Simulation summary

rhombohedral NiInF6 in R-3, cadmium incorporated on the indium sublattice, 1 out of 4
functional: DFT (r2SCAN)
average distance from the impurity site to the 6 nearest atoms: 2.211 Å

monoclinic InRuO4 in P2/c
functional: DFT (PBEsol)
remark: not the ground state; doubtful; without LO-TO splitting
highest Γ-point phonon frequency: 718 1/cm

triclinic In2Ag13 in P-1, (100) slab, 9.9 Å thick film
functional: DFT (PBEsol)
surface formation energy: 1.12 J/m2

BaSrMg4 in F-43m, neutral Sr interstitial, 24-atom cell
functional: DFT (r2SCAN)
density of states within about 0.4 eV of the Fermi energy: 0.725 states/eV per atom

monoclinic Ga4P2AsSb in Pm, tin incorporated on the arsenic sublattice, 1 out of 4
functional: hybrid DFT (HSE06)
theoretical largest gap near EF: 0.309 eV
theoretical HOMO-LUMO energy gap ΔEHL: 0.000 eV

monoclinic ZnPdNiLa2 in Cm
functional: HSE12
atomic volume: 22.0 Å³ per atom

Rb2PdF3Cl in Amm2, (110) surface, 8.9 Å film
functional: vdW-DF3-opt1
remark: doubtful: it includes the strain energy of another functional's geometry
surface formation energy: 0.33 J/m2

cubic RhRuMgSi in F-43m, tin incorporated on the silicon sublattice, 1 out of 8
functional: DFT (PBEsol)
density of states within about 0.4 eV of the Fermi energy: 0.400 states/eV per atom

TiS in P63/mmc, Mg substituting for Ti, 1 in 18
functional: DFT (PBEsol)
substitutional energy: 1.49 eV

D03 triiron aluminide, manganese incorporated on the aluminum sublattice, 1 out of 8
functional: DFT (r2SCAN)
lattice constant a: 5.792 Å
average distance from the impurity site to the 8 nearest atoms: 2.462 Å
relative variation of the volume per atom: 0.293 %

tetragonal ordered LaSe0.8S0.2 in I4/mmm, (110) slab, 6.0 Å thick film
functional: hybrid DFT (HSE06)
theoretical band gap: 0.00 eV

rhombohedral ZrSrPI in R3m, (11-20) slab, 6.0 Å thick film
functional: DFT (r2SCAN)
mean distance to the closest neighbouring atom: 2.777 Å
slab thickness between the outermost nuclei: 4.532 Å
min. internuclear distance: 2.512 Å

tetragonal Ag2AuSiSe4 in I-42m, (100) slab, 11.5 Å thick film
functional: hybrid DFT (HSE06)
VBM depth below vacuum: 6.23 eV

tetragonal In4Pt in P4/nbm, (101) slab, 8.5 Å thick film
functional: DFT (PBEsol)
density of states within about 0.2 eV of the Fermi energy: 0.504 states/eV per atom

hexagonal Al6Au3Sr2 in P-62m, (10-10) slab, 6.9 Å thick film
functional: r2SCAN+SOC
remark: doubtful
density of states within about 0.2 eV of the Fermi energy: 0.515 states/eV per atom

SrRuO3 in I4/mcm
functional: DFT (PBEsol)
density of states within about 0.4 eV of the Fermi energy: 0.581 states/eV per atom
near-EF spin polarization: -15.88 %
highest spin magnetic moment among all atomic sites: 0.833 μ_B
lab value: SrRuO3 (Pnma): ordered moment = 1.4 μB (for Ru, neutron powder diffraction)

tetragonal MoNb in P4/nmm, (100) slab, 9.0 Å thick film
functional: HSEsol
theoretical band gap: 0.00 eV

tetragonal La2BaS4 in I-42d, antimony incorporated on the sulfur sublattice, 1 out of 16
functional: DFT (r2SCAN)
substitutional energy: 3.65 eV

D024 TiPt3 in P63/mmc, Cu substituting for Pt (site 2 of 2), 1 in 24
functional: DFT (PBEsol)
density of states within about 0.4 eV of the Fermi energy: 0.568 states/eV per atom

rhombohedral SnPb3S3Se in R3m, (11-20) slab, 8.4 Å thick film
functional: DFT (LDA)
remark: doubtful: it includes the strain energy of another functional's geometry
surface formation energy: 0.40 J/m2

monoclinic Al2Cu4Sr3 in C2/m, (110) slab, 12.0 Å thick film
functional: HISS
density of states within about 0.2 eV of the Fermi energy: 0.482 states/eV per atom

tetragonal Pd2Mg4Sr in P42/mnm, gold incorporated on the palladium sublattice, 1 out of 8
functional: hybrid DFT (HSE06)
substitutional energy: 0.15 eV

tetragonal GaTaSc in P4/nmm, (001) slab, 14.9 Å thick film
functional: r2SCAN+D3(BJ)-ATM
surface formation energy: 1.16 J/m2

monoclinic Sc6BSe5 in C2/m
functional: r2SCAN+rVV10
density of states within about 0.4 eV of the Fermi energy: 0.424 states/eV per atom